First-principles data

CdPd$_{2}$Te$_{6}$ (space group Pbca); r2SCAN+rVV10; ρ 7.60 g/cm³; energy above the lowest-energy combination of other phases 80 meV per atom; cohesion energy 3.07 eV per atom; electronic density of states at the Fermi level N(E$_{F}$) 0.48 per eV per atom
LuHgHf2N2 (space group P63/mmc); r²SCAN; incompressibility 171 GPa
MnTa3S6 (space group P63/mcm); r2SCAN+rVV10; E$_{f}$ -1.29 eV per atom
Bi$_{2}$MgO$_{4}$ (space group C2/m); r²SCAN; cell volume per atom 15.0 A^3/atom
Hf4TaN4H (space group I4/m); GGA-PBEsol; ρ 14.26 g/cm³; energy above the lowest-energy combination of other phases 53 meV per atom; electronic density of states at the Fermi level N(E$_{F}$) 0.21 per eV per atom
TiNb3SiS4 (space group I4/mcm), (100) surface; r²SCAN; work function Φ 5.40 eV
B$_{3}$Fe$_{4}$ (space group Immm); r²SCAN; max. atomic moment 1.94 μB; magnetic polarization J 1.32 T; magnitude of the spin polarization at the Fermi level 11 %; magnetic energy difference ΔE = E$_{other}$ − E$_{FM}$ (lowest-energy other order) 24 meV per magnetic atom
Bi$_{2}$S$_{3}$ (bismuth sulfide) (space group P6$_{3}$mc); HSE; calculated E$_{g}$ (direct) 1.23 eV; vs experiment: Bi2S3 (Pnma): smallest direct gap = 1.7 eV (electrodeposited film)
orthorhombic germanium monosulfide; rev-vdW-DF2; E$_{f}$ -0.30 eV per atom; vs experiment: formation enthalpy = -69 kJ/mol (298 K)
Zr3PS4 (space group C2/m); r²SCAN; cell volume per atom 22.6 A^3/atom
AgMg2InTe4 (space group I-42m); r2SCAN+rVV10; modulus of elasticity in shear 13 GPa; modulus of elasticity 35 GPa
PdSn$_{4}$Te$_{4}$ (space group P$\bar{4}$3m); r2SCAN+rVV10; magnetization M 0.00 μ_B/atom
TiVRu2 (space group Fm-3m); r²SCAN; E$_{f}$ -0.55 eV per atom
wurtzite gallium antimonide (space group P6$_{3}$mc); HSE; calculated E$_{g}$ (direct) 0.74 eV; calculated E$_{gap}$ with SO coupling 0.48 eV; vs experiment: GaSb (P63mc): band gap = 0.84 eV (nanostructure, monochromated valence EELS onset)
Ca2(C2)(CN2) (space group C2/m), (10-1) surface; GGA-PBEsol; ionization potential (IP) 5.13 eV
Ac$_{3}$IrMg (space group Cmcm); GGA-PBEsol; E$_{f}$ -0.29 eV per atom
As$_{6}$Ge$_{5}$O$_{25}$ (space group R$\bar{3}$); r2SCAN+rVV10; m*$_{DOS}$,e 0.48 m₀; hole density-of-states effective mass 6.43 m₀; minimum energy separation to the next conduction band for states near the CBM 1.62 eV; effective electron mass m$_{n}$* in the direction of lowest mass 0.47 m₀; electron effective mass in the heaviest direction 0.52 m₀; energy separation between the CBM and the opposite-spin conduction band edge 0.00 eV
Zr5O4N4 (space group F-43m); r²SCAN; electronic dielectric permittivity ε$_{el}$ (r2SCAN meta-GGA) 5.69
ordered InTe$_{0.5}$Se$_{0.5}$ (space group R3m); r2SCAN+rVV10; E$_{f}$ -0.53 eV per atom
CdHg$_{8}$PbRb$_{4}$S$_{16}$Tl$_{2}$ (space group F222); r2SCAN+rVV10; E$_{f}$ -0.53 eV per atom
rock-salt strontium oxide (space group Fm$\bar{3}$m), N incorporated on the O sublattice; the study of a defect in HSE06 (with r2SCAN's lattice and size correction); depth of the defect donor level from the conduction band edge (HSE06 hybrid functional) 3.62 eV; defect acceptor ionization energy E$_{A}$ − E$_{V}$ calculated with HSE06 2.56 eV; HSE06 depth of the defect's deepest level from the nearer band edge 2.23 eV
(11$\bar{2}$8) As$_{2}$MgTa surface (space group P6$_{3}$/mmc); r²SCAN; surface energy 1.04 J/m2
AlBr$_{2}$I$_{4}$Sb (space group P$\bar{1}$); r2SCAN+rVV10; E$_{f}$ -0.70 eV per atom
(113) ordered TiGe$_{0.5}$Si$_{1.5}$ surface (space group Amm2); r²SCAN; r2SCAN-calculated energy of nondissociative adsorption of H$_{2}$ -0.41 eV